Computed values

Task: estimate the hybrid DFT (HSE06) result for In1 Sc2 Te2 Y1 (space group P4mm, #99) (-0.8% isotropic strain within the (001) plane).
Answer: volume 26.3 Å³/atom

Q: What does hybrid DFT (HSE06) give for Ba1 Cd1 Pt4 (space group F-43m, #216) (+2% isotropic strain within the (001) plane)?
A: The volume is 19.8 Å³/atom.

Task: estimate the DFT (LDA) result for Hg5 Se2 Te3 (space group R3m, #160).
Answer: volume 30.5 Å³/atom

Q: What does DFT (PBEsol) give for Bi1 In1 S3 (space group P21/m, #11) (+0.8% isotropic strain within the (010) plane)?
A: The volume is 25.2 Å³/atom.

Q: What does PET-MAD-S 1.6 (machine-learned potential) give for Fr1 Hg1 Li1 Se2 (space group I-4m2, #119)?
A: The volume is 30.3 Å³/atom.

Q: What does optB88-vdW give for Al3 As1 P2 (space group Imm2, #44) (+1% isotropic strain within the (100) plane)?
A: The volume is 21.9 Å³/atom.

Experimentally, Ca3GeO (Pm-3m) at ambient pressure has a volume of 21.14 Å³/atom (diffraction).
Q: What does BLYP give for cubic antiperovskite Ca3GeO (space group Pm-3m) (at 8 GPa)?
A: The volume is 19.5 Å³/atom.

Task: estimate the r²SCAN+rVV10 result for In3 Ni3 Rh3 Sc1 Y2 (space group Imm2, #44) (-0.5% isotropic strain within the (010) plane).
Answer: volume 16.7 Å³/atom

Q: What does hybrid DFT (HSE06) give for Cu2HgGeSe2Te2 (space group Fmm2) (+1.6% biaxial strain in the (010) plane)?
A: The volume is 26.7 Å³/atom.

Q: What does DFT (PBEsol) give for Al5 Ga2 In1 N8 (space group Pm, #6)?
A: The volume is 11.2 Å³/atom.

Q: What does hybrid DFT (HSE06) give for BaPbSSe (space group R3m)?
A: The volume is 31.2 Å³/atom.

Task: estimate the DFT (LDA) result for Mg2Pb3S4Se (space group R3m).
Answer: volume 28.4 Å³/atom

Q: What does rVV10 give for Mo3 N2 (space group R-3m, #166)?
A: The volume is 11.6 Å³/atom.

Task: estimate the AM05 result for As1 Au1 Cs2 (space group Cmcm, #63) (+1.5% isotropic strain within the (001) plane).
Answer: volume 37.2 Å³/atom

Task: estimate the SCAN0 result for Si2ClF5 (space group I4mm).
Answer: volume 20.0 Å³/atom

Task: estimate the PET-MAD-S 1.6 (machine-learned potential) result for AlRh6Si4 (space group P-6m2).
Answer: volume 13.8 Å³/atom